Crystal	Symmetry	System	Method	Remark	Result	measured
Al₅In₂As₇	I4̄m2, #119	-	PBEsol	doubtful	static k value 13	-
PdZrSr₂O₆	Fm3̄m, #225	-	PBEsol	-	ΔH_f -2.5 eV atom⁻¹	-
tetragonal yttrium dicarbide	I4/mmm, #139	(001) biaxial strain, ε = -2%	SOGGA	-	mean atomic volume 13 Å³ per atom	unstrained YC2 (I4/mmm): volume = 13.95 Å³/atom (diffraction)
IrCu2Al3	P-3m1	-	PBEsol	-	ΔH_f -0.5 eV atom⁻¹	-
ZrTiAu	Imma	-	HSE06	-	average DOS within approximately ±0.2 eV of the Fermi level 0.961 states/eV per atom	-
Y₄Ba₃O₉	R3̄, #148	cell parameters taken from Ba₃In₄O₉	r²SCAN	without LO-TO splitting	ω_max(Γ) 786 cm⁻¹	-
ScGa₃Zn₂O₈	R3̄m, #166	-	SevenNet-0 (machine-learned potential)	-	bulk modulus K 156 GPa	-
beryllium telluride	F4̄3m, #216	-	PBEsol	-	mean atomic volume 22 Å³ per atom	-
face-centered cubic palladium	-	(110) biaxial strain, ε = +1.6%	mBEEF	-	average DOS within approximately ±0.2 eV of the Fermi level 2.002 states/eV per atom; Fermi-surface average of v_F 3.058 10⁵ m/s; direction-averaged Drude plasma frequency 7.439 eV; direction-averaged ρλ 4.581 10⁻¹⁶ Ω m²; total energy per atom referenced to zero strain 3.834 meV per atom; average in-plane stress (σ_xx + σ_yy)/2 (tensile > 0) 3.082 GPa	unstrained Pd (Fm-3m): plasma energy = 5.5 eV
Ba3Zn2	P-3m1	-	rSCAN	doubtful: it includes the strain energy of another functional's geometry	ΔH_f -0.1 eV atom⁻¹	-
Cu₂Co	P6̄2m, #189	-	EAM (force field)	-	mean atomic volume 12 Å³ per atom	-
Al₃NiAu₂Ti₂Hf	Amm2, #38	-	MACE-MPA-0 (machine-learned potential)	-	ΔH_f -0.5 eV atom⁻¹	-